First-principles data

compound	symmetry	case	theory	remark	result	experiment
(100) ordered Al₀.₅Ga₀.₅N surface	P4̄m2	14.1 Å film	r2SCAN+D3(BJ)	-	calculated smallest direct gap 2.777 eV	-
SiO₂ (silicon dioxide)	-	slab model of the (001) surface, about 9 Å thick	PBE+D3	-	electron affinity χ 4.60 eV	-
ordered Hf₀.₅Zr₀.₅O₂	P4̄m2	-	PBEsol	doubtful	hole effective mass mh* harmonically averaged over directions 1.259 mₑ	-
cubic antiperovskite Ca₃NP	-	-	PBEsol	-	bulk modulus 68 GPa	-
ordered Ge₀.₅Si₂Sn₀.₅C₂	P3m1	neutral silicon vacancy defect (site 3 of 4), 30-atom cell	GFN1-xTB (tight binding)	-	density of states within about 0.4 eV of the Fermi energy 0.261 states/eV per atom	-
Ti2Nb2CN3	I4/mmm	Ta substituting for Nb, 1 in 8	PET-MAD-S 1.6 (machine-learned potential)	-	substitution energy E_sub -0.05 eV	-
Li4Ag2PbBi	R3m	In substituting for Li (next to 4 Ag and 4 Li), 1 in 16	PET-OMAD-S (machine-learned potential)	-	substitution energy E_sub 0.88 eV	-
hP12-WB2	P63/mmc	-	r2SCAN	-	unit-cell edge length a 3.013 Å; c 13.97 Å	a = 2.986, c = 13.887 Å (polycrystal, Guinier X-ray powder diffraction)
TiNbB₄	P6/mmm	neutral titanium vacancy defect, 24-atom cell, from the pure elements	MACE-MPA-0 (machine-learned potential)	-	formation enthalpy 4.65 eV	-
(101̄0) Al₅GaAs₆ surface	P31m	12.1 Å film	r2SCAN+D3(BJ)-ATM	-	electron affinity χ 3.94 eV	-
MgSn2GeO4	Pm	-	PBE0	-	calculated bandgap 2.53 eV	-
BAl2P2As	Imm2	-	PBE0@PBE	-	calculated bandgap 2.25 eV	-
Si₅GeAs₃P₃	-	2D sheet	PBE0@PBE	-	electron affinity χ 3.25 eV	-
(101̄0) CuTiSn surface	P6₃mc	7.7 Å film	PET-OMat-S (machine-learned potential)	-	E_surf 1.36 J m⁻²	-
Mg₂GeO₄ (magnesium orthogermanate)	I4̄2d	-	PBEsol	-	Hill-averaged shear modulus GH 34.82 GPa; E_VRH 90.09 GPa; elastic stiffness constant C11 95.66 GPa; elastic stiffness constant C12 72.21 GPa; elastic stiffness constant C13 52.20 GPa; elastic stiffness constant C33 110.2 GPa	Mg2GeO4 (spinel, Fd-3m): shear modulus 110 GPa (single crystal, 298 K)
HfVB2	Pmn21	(100) surface, 9.2 Å film	PBEsol	-	mean nearest-neighbour (NN) spacing 2.029 Å; extent of the slab's atomic coordinates along the surface normal 7.924 Å; minimum nearest-neighbour distance 1.735 Å	-
Rb₂Sn₂O₃	R3̄m	-	PBE	doubtful: it includes the strain energy of another functional's geometry	formation energy per atom -1.39 eV/atom	-
LiSbS₂	C2/c	-	HSE06	-	calculated bandgap 0.00 eV	-
CuBrI	P4̄m2	tellurium on the bromine site, 1 in 8	PET-OMat-S (machine-learned potential)	doubtful: it includes the strain energy of another functional's geometry	substitution energy E_sub 1.00 eV	-
InGaAlAs3	Imm2	neutral Al-on-Ga antisite, 30-atom cell, from the pure elements	PBEsol	-	formation enthalpy -0.26 eV	-
TiSnSe4	P21/m	sheet, 1 layer	r2SCAN+rVV10	-	ionization energy 5.81 eV	-
Si₃GeSn₂	I4̄m2	-	MACE-MPA-0 (machine-learned potential)	-	elastic stiffness constant C44 34.82 GPa; isotropic Poisson ratio (VRH) 0.320; Vickers hardness (empirical model) 4.222 GPa; polycrystalline longitudinal sound velocity 4.960 km/s; polycrystalline transverse sound velocity 2.554 km/s; Debye characteristic temperature from elastic data 289.4 K	-
GeO2	-	(101) film, about 7 Å thick, with S for the outermost O	PBE	-	ionization energy 6.24 eV	-
CuPt-ordered InGaP2	R3m	(11-20) surface, 8.0 Å film	PET-MAD-S 1.6 (machine-learned potential)	-	E_surf 0.72 J m⁻²	-
ordered Sn₀.₆Ge₀.₄	P4/mbm	-	r2SCAN	-	V/N 23.9 Å^3/atom	-
SnSSe	P2₁/m	2D sheet, 1 layer	PBE+D3(BJ)	-	calculated smallest direct gap 1.098 eV	-
ordered HgTe₀.₇₅Se₀.₂₅	P4̄3m	arsenic on the selenium site, 1 in 4	PBEsol	-	substitution energy E_sub 0.80 eV	-
GeSb₂S₄	R3m	neutral antimony vacancy defect (site 2 of 2), 28-atom cell, from the pure elements	r2SCAN+rVV10	doubtful: it includes the strain energy of another functional's geometry	formation enthalpy 0.65 eV	-
Cs₂MgTiBr₆	P3̄m1	-	SCAN	doubtful	density of states within about 0.4 eV of the Fermi energy 0.294 states/eV per atom; spin polarisation in the vicinity of the Fermi level 100 %	-
(010) GaAlO₃ surface	Cc	11.2 Å film	r2SCAN+rVV10	doubtful: it includes the strain energy of another functional's geometry	E_surf 1.30 J m⁻²	-
Cs₃CuO	P6₃/mmc	-	SevenNet-l3i5 (machine-learned potential)	-	elastic stiffness constant C11 17.99 GPa; elastic stiffness constant C12 6.86 GPa; elastic stiffness constant C13 1.61 GPa; elastic stiffness constant C33 15.00 GPa; elastic stiffness constant C44 -3.43 GPa	-
LaCu₂Ge₂	I4/mmm	silicon on the germanium site, 10% Si	r2SCAN	-	density of states within about 0.4 eV of the Fermi energy 0.262 states/eV per atom	-